BeMgZn2S4 (No. 111); DFT (LDA); computed direct band gap: 2.711 eV
SrAl2Te4 (No. 66); HSE12; computed direct band gap: 2.618 eV
AuGeP (No. 160); DFT-r2SCAN; computed direct band gap: 1.495 eV
MgTaVO2F8 (No. 8); DD-RSH-CAM; computed direct band gap: 7.905 eV
Rb2PdF2Br2 (No. 25); GW (G0W0@PBEsol); computed direct band gap: 3.791 eV
Sc2S3 (R-3); WC; computed direct band gap: 1.687 eV [experiment: Sc2S3 (Fddd): band gap 2.78 eV]
CsVOBrCl3 (P1), -1% biaxial strain in the (100) plane; N12-SX; computed direct band gap: 2.161 eV
BaIn2S2Se2 (Cccm); DFT-PBEsol; computed direct band gap: 1.965 eV
Ca3Sb2S4Te2 (No. 166), biaxially strained by +1.5% in the (0001) plane; DFT (LDA); computed direct band gap: 0.812 eV
NaLiAu2Pb2Te4 (P2), -1% uniaxial strain along [100]; DFT-HSE06; computed direct band gap: 2.033 eV; strain energy: 0.290 meV atom⁻¹; uniaxial stress (tension positive): -0.305 GPa
Cd3ZnSeTe3 (Pmm2); RS-DDH; computed direct band gap: 1.530 eV
LiTi2IO6 (No. 146); DFT-HSE06; computed direct band gap: 1.475 eV
LuScCu2O2Te2 (No. 99), in the LuScCu2O2Se2 lattice; DFT-HSE06; computed direct band gap: 2.627 eV
AgHSe (No. 39), biaxially strained by +3% in the (100) plane; HSE06+D3(BJ) (remark: doubtful: it relaxed to a cell whose proportions differ from the given one's by over 8%); computed direct band gap: 2.719 eV; strain energy: 1.513 meV atom⁻¹; mean in-plane stress (negative in compression): 0.365 GPa
Sc2Zr2O7 (No. 227); DFT-HSE06; computed direct band gap: 3.453 eV
Sr2ScO3Cl (No. 129), [110] axis strained uniaxially by +3%; r2SCANh; computed direct band gap: 5.511 eV
ZnCdSn2P3Sb (No. 1), in the MgZnSn2P3Sb lattice; DFT-HSE06; computed direct band gap: 0.948 eV
Ag2CuTaTe4 (P-42m); B1WC; computed direct band gap: 2.406 eV
RhAsSe (No. 198); vdW-DF; computed direct band gap: 1.417 eV
Zn3CdGa2P2N8 (No. 1); HISS; computed direct band gap: 4.120 eV; harmonic mean of the directional hole effective masses: 1.100 mₑ
Cs2CdCl3I (No. 107), in the Cs2PbCl3I lattice; DFT-HSE06; computed direct band gap: 3.940 eV
YSi2TaO8 (No. 119); DFT-HSE06; computed direct band gap: 5.227 eV; harmonic mean of the directional hole effective masses: 2.397 mₑ
NaLuTe2 (R-3m); HSE12s; computed direct band gap: 3.273 eV
Ca3Ga3Ge2SbO14 (No. 150), in the Sr3Ga3Ge2SbO14 lattice; DFT-HSE06; computed direct band gap: 4.864 eV
HfSn2Se6 (R-3), +1.2% uniaxial strain along [11-20]; HSE06+D3(BJ); computed direct band gap: 1.094 eV; strain energy: 1.050 meV atom⁻¹; uniaxial stress (tension positive): 1.122 GPa
FrTl2NbS4 (No. 121); r2SCANh; computed direct band gap: 3.442 eV
wurtzite GaN (P63mc); DFT (LDA); computed direct band gap: 2.011 eV [experiment: band gap 3.39 eV (bulk)]
K2Na2SnO4 (No. 12); DFT-HSE06; computed direct band gap: 2.720 eV
KBiS2 (potassium bismuth sulfide) (No. 164); DFT-r2SCAN; computed direct band gap: 2.065 eV [experiment: KBiS2 (alloy, Fm-3m): band gap 1.23 eV (diffuse reflectance)]
KNaTl2O2 (No. 8); DFT (LDA); computed direct band gap: 1.524 eV
Li2Sc2STe3 (No. 5), in the Li2In2STe3 lattice; DFT-HSE06; computed direct band gap: 2.765 eV
kesterite CZTSe (No. 82), applied [110]–[001] shear of +1.5%; DFT-HSE06; computed direct band gap: 0.887 eV; strain energy: 0.626 meV atom⁻¹; shear stress σ_s: 0.561 GPa [experiment: unstrained Cu2ZnSnSe4 (tetragonal, I-4): band gap 1.0 eV]